With LDA, we obtain for orthorhombic B$_{4}$CoFeNi$_{2}$ [Pmm2] (Pmm2 order with 20% unlike pairs) a magnetic moment per atom of 0.17 μ_B/atom.

Calculations on orthorhombic CrCuO$_{4}$Sb [Imma] with r²SCAN yield a magnetic moment per atom of 0.32 μ_B/atom.

With PBE+D3(BJ), we obtain for hexagonal ordered VW$_{0.5}$Mo$_{0.5}$S$_{4}$ [P$\bar{6}$m2] (-1% uniaxial strain along [1-100]) a magnetic moment per atom of 0.12 μ_B/atom.

With GGA-PBE, we obtain for orthorhombic Co$_{3}$Fe$_{2}$Pt [Cmmm] (-3% uniaxial strain along [001]) a magnetic moment per atom of 1.83 μ_B/atom.

Calculations on ZrReS4 [P-6m2] with r²SCAN (remark: doubtful) yield a magnetic moment per atom of 0.04 μ_B/atom.

Calculations on a 2D sheet of vanadium disulfide (+3% uniaxial strain in its plane, at right angles to a shortest lattice vector, other dimensions held) with GGA-PBEsol yield a magnetic moment per atom of 0.29 μ_B/atom.

Calculations on tetragonal CoMnNi$_{6}$ [P4/mmm] (-0.8% biaxial strain in the (001) plane) with LDA yield a magnetic moment per atom of 1.05 μ_B/atom.

Calculations on monoclinic CoNiO$_{4}$Pd$_{2}$ [P2/m] (-1.5% uniaxial strain along [001]) with LDA yield a magnetic moment per atom of 0.08 μ_B/atom.

Calculations on trigonal O$_{6}$ScTi$_{2}$Y [P3m1] with r²SCAN yield a magnetic moment per atom of 0.20 μ_B/atom.

With rev-vdW-DF2, we obtain for hexagonal CoGe$_{2}$Mn$_{2}$Ni [P$\bar{6}$m2] (-1.5% biaxial strain in the (0001) plane) a magnetic moment per atom of 0.92 μ_B/atom.

With PBE+U, we obtain for monoclinic LiMn$_{2}$O$_{8}$V$_{3}$ [C2/m] a magnetic moment per atom of 1.00 μ_B/atom.

Calculations on tetragonal Co$_{2}$Fe$_{5}$MnNi$_{2}$ [P4/mmm] (at 6 GPa) with GGA-PBE yield a magnetic moment per atom of 1.90 μ_B/atom.

With revPBE, we obtain for tetragonal FeMnRh$_{2}$ [P4/mmm] a magnetic moment per atom of 0.00 μ_B/atom.

Calculations on rhombohedral Li$_{2}$MgMnPd$_{4}$ [R$\bar{3}$m] (-3.6% biaxial strain in the (0001) plane) with GGA-PBE yield a magnetic moment per atom of 0.56 μ_B/atom.

With GGA-PBE, we obtain for FePtPdNi [Pmmm] (+3% biaxial strain in the (001) plane) a magnetic moment per atom of 1.17 μ_B/atom.

With GGA-PBEsol, we obtain for hcp cobalt (+2% uniaxial strain along [0001]) a magnetic moment per atom of 1.58 μ_B/atom. Experimentally, unstrained Co (P63/mmc) has a saturation moment per atom of 1.72 μB (single crystal, Magnetization curves down to 2.4 K).

Calculations on orthorhombic Ag$_{3}$Co [Cmmm] with PW91 yield a magnetic moment per atom of 0.42 μ_B/atom.

Calculations on Pb2FeTaO6 [P4/mmm] (+5.4% shear strain between [110] and [001]) with LDA (remark: not the ground state) yield a magnetic moment per atom of 0.32 μ_B/atom.

With LDA, we obtain for monoclinic Cu$_{2}$NiRu [Cm] a magnetic moment per atom of 0.00 μ_B/atom.

Calculations on GdBS3 [Pna21] with PBE+U yield a magnetic moment per atom of 0.00 μ_B/atom.

With PBE+U, we obtain for orthorhombic CrF$_{4}$Na$_{2}$O [Cmcm] a magnetic moment per atom of 0.25 μ_B/atom.

Calculations on tetragonal AlCo$_{2}$Ti [P4/mmm] (-1.5% uniaxial strain along [001]) with LDA yield a magnetic moment per atom of 0.07 μ_B/atom. Experimentally, unstrained AlCo2Ti (Fm-3m) has a saturation moment per atom of 0.177 μB (at 4.2 or 5 K).

Calculations on orthorhombic ordered CrSe$_{0.5}$Te$_{0.5}$ [Amm2] (-0.75% biaxial strain in the (100) plane) with GGA-PBEsol yield a magnetic moment per atom of 0.00 μ_B/atom.

Calculations on orthorhombic Fe$_{4}$PdPt$_{3}$ [Cmmm] (+1% biaxial strain in the (010) plane) with RPBE yield a magnetic moment per atom of 1.66 μ_B/atom.

Calculations on tetragonal Bi$_{2}$CaMn [I$\bar{4}$m2] (+4.5% uniaxial strain along [100], other dimensions held) with GGA-PBEsol yield a magnetic moment per atom of 0.00 μ_B/atom.

With GGA-PBEsol, we obtain for rhombohedral BMnO$_{3}$ [R$\bar{3}$c] a magnetic moment per atom of 0.80 μ_B/atom.

With SCAN, we obtain for tetragonal magnesium ferrite [I4$_{1}$/amd] a magnetic moment per atom of 0.00 μ_B/atom. In experiments on MgFe2O4 (spinel, Fd-3m), the saturation moment per atom is 0.157 μB (extrapolated to 0 K).

With GGA-PBEsol, we obtain for monoclinic CoNiPt$_{2}$ [Cm] (-1.5% uniaxial strain along [100], other dimensions held) a magnetic moment per atom of 0.80 μ_B/atom.

With GGA-PBEsol, we obtain for tetragonal Ca$_{2}$MnO$_{6}$Pb [I4/m] a magnetic moment per atom of 0.30 μ_B/atom.

Calculations on orthorhombic ordered Hf$_{0.5}$Ti$_{0.5}$Mo$_{0.5}$W$_{0.5}$O$_{4}$ [Pmmm] with LAK yield a magnetic moment per atom of 0.33 μ_B/atom.

With GGA-PBE, we obtain for orthorhombic La$_{3}$Mn$_{3}$Sb$_{4}$ [Fdd2] a magnetic moment per atom of 0.00 μ_B/atom.

With r²SCAN, we obtain for monoclinic Ag$_{7}$O$_{12}$V$_{5}$ [C2] a magnetic moment per atom of 0.33 μ_B/atom.